DFT results

When Co2MnSi (Fm-3m) is measured, the saturation moment per atom is 1.25 μB (L2_1 Heusler). At the HSEsol level, full-Heusler Co$_2$MnSi shows a net magnetic moment of 1.26 μB/atom.

In experiments on Ca3Al2Si3O12 (Ia-3d), the volume is 10.44 Å³/atom (diffraction). According to vdW-DF2, Ca$_3$Al$_2$Si$_3$O$_{12}$ in Ia$\bar{3}$d has a volume of 11.0 Å³/atom.

At the optB86b-vdW level, YGa in Cmcm shows a net magnetic moment of 0.00 μB/atom.

Experimentally, Sb (R-3m) has a Debye temperature of 211 K (rhombohedral). According to HSE06+D3, rhombohedral Sb in R-3m has a Debye temperature of 253 K.

At the PBE0 level, zinc-blende BeS in F$\bar{4}$3m (geometry optimized with r2SCAN) shows a calculated least direct gap of 7.52 eV.

According to r2SCAN0, celestine (SrSO4) in Pnma has a calculated band gap of 9.46 eV.

According to r2SCAN0, WOF$_4$ in P$\bar{1}$ has a calculated least direct gap of 7.60 eV.

As measured, Au (Fm-3m) has a Debye temperature of 165 K (fcc, 0 K, calorimetric). According to HSE, Au in Fm-3m has a Debye temperature of 146 K.

In experiments on CdP4 (P21/c), the volume is 20.67 Å³/atom (diffraction). According to r2SCAN0, CdP$_4$ in P2$_1$/c has a volume of 20.5 Å³/atom.

According to r²SCAN, delafossite LaCuO2 in R-3m has a highest phonon at Γ with LO-TO splitting of 700 cm⁻¹.

Experiment gives CaMgSi2O6 (C2/c) a formation enthalpy of -3202.4 kJ/mol, or -3.3191 eV/atom (298 K). According to LDA, CaMgSi$_2$O$_6$ diopside has a formation energy of -3.29 eV/atom.

According to GGA-PBE, Ti2AlC MAX phase in P63/mmc (remark: the same as without the splitting, since it is a metal in PBE) has a highest phonon at Γ with LO-TO splitting of 642 cm⁻¹.

When HfN (Fm-3m) is measured, a = 4.518 Å (fcc). At the revPBE level, rock-salt HfN in Fm-3m shows a lattice constant a of 4.567 Å.

In experiments on Cr (Im-3m), the bulk modulus is 152.3 GPa (bcc, 298 K, derived from single-crystal elastic constants). At the rVV10 level, Cr in Im-3m shows a bulk modulus of 213 GPa.

Measurements on CaSe (Fm-3m) find a = 5.91 Å (host lattice for dilute Eu2+ doping). According to BLYP, rock-salt CaSe in Fm$\bar{3}$m has a lattice constant a of 6.040 Å.

At the evGW0 level, Bi$_3$(TeO$_6$)(BO$_3$) in P6$_3$ (geometry optimized with r2SCAN) shows a calculated least direct gap of 4.79 eV.

Experiment gives Yb (phase not stated) a Debye temperature of 120 K (low-temperature limit, approximate). At the HSE06+D3 level, Yb in Fm-3m shows a Debye temperature of 128 K.

In experiments on NaInSe2 (R-3m), a = 3.972, c = 20.89 Å (powder, X-ray diffraction). At the optB88-vdW level, NaInSe$_2$ in R$\bar{3}$m shows a lattice constant a of 4.031 Å and a lattice constant c of 20.913 Å.

According to PBE0, Ni$_3$S$_2$ in R32 has a Debye temperature of 457 K.

Experiment gives SbTeI (C2/m) a formation enthalpy of -55.9 kJ/mol (at 298 K, by electromotive force measurements). According to LAK, SbTeI in C2/m has a formation energy of -0.22 eV/atom.

According to PBE0, rock-salt CaS (remark: of the electrons alone, at long wavelengths) has a refractive index of 2.10 and a birefringence of 0.000.

At the r²SCAN level, full-Heusler Ru$_2$TiGe shows a formation energy of -0.75 eV/atom.

According to vdW-DF-cx, B2 TiCo in Pm$\bar{3}$m has a spin moment of Ti of 0.00 μB and a spin moment of Co of 0.79 μB.

Experimentally, HfZn2 (Fd-3m) has a Debye temperature of 289 K (cubic Laves phase, MgCu2 type, polycrystal, calorimetric, at 0 K, zero field). According to r2SCANh, C15 HfZn2 in Fd-3m has a Debye temperature of 363 K.

Measurements on CaTe (Fm-3m) find an optical gap of 4.1 eV. According to G0W0 and the Bethe-Salpeter equation, for the lowest exciton, which may be dark or indirect, rock-salt CaTe (geometry optimized at the r²SCAN+rVV10 level) (remark: estimated for the indirect exciton, with the direct one at 4.18 eV) has a calculated optical gap of 3.00 eV.

In the lab, HoPO4 (I41/amd) shows a Young's modulus of 170 GPa (polycrystal, 98% dense) and a Poisson's ratio of 0.299 (polycrystal, 98% dense). According to r²SCAN, HoPO4 in I41/amd has an isotropic shear modulus of 68.8 GPa, an isotropic Young's modulus of 180 GPa, an isotropic Poisson's ratio of 0.309, an elastic constant C11 of 290 GPa, an elastic constant C12 of 33.0 GPa and an elastic constant C13 of 106 GPa.

At the r2SCAN+D3 level, MnPSe$_3$ in R$\bar{3}$ (remark: D3 may have made this false) shows a volume of 23.2 Å³/atom.

In experiments on CsInCl3 (I4/m), the optical gap is 2.9 eV (charge-ordered distorted double perovskite, 300 K, optical absorbance in diamond anvil cell). According to HSE, CsInCl$_3$ in I4/m has a calculated least direct gap of 3.11 eV.

As measured, RuSb2 (Pnnm) has a = 5.951, b = 6.674, c = 3.179 Å (diffraction, on the paper's own axes). At the BEEF-vdW level, marcasite-type RuSb2 in Pnnm shows a lattice constant a of 6.054 Å, a lattice constant b of 6.797 Å and a lattice constant c of 3.244 Å.

Measurements on WO3 (P21/c) find a volume of 13.22 Å³/atom (diffraction). At the HSEsol level, monoclinic WO$_3$ in P2$_1$/c shows a volume of 13.5 Å³/atom.

As measured, Ta5Si3 (I4/mcm) has a = 6.503, c = 11.849 Å (tetragonal, second form). According to RPBE, α-Ta$_5$Si$_3$ has a lattice constant a of 6.585 Å and a lattice constant c of 12.000 Å.

According to r²SCAN, VCo$_3$ in P6$_3$/mmc has a net magnetic moment of 0.47 μB/atom.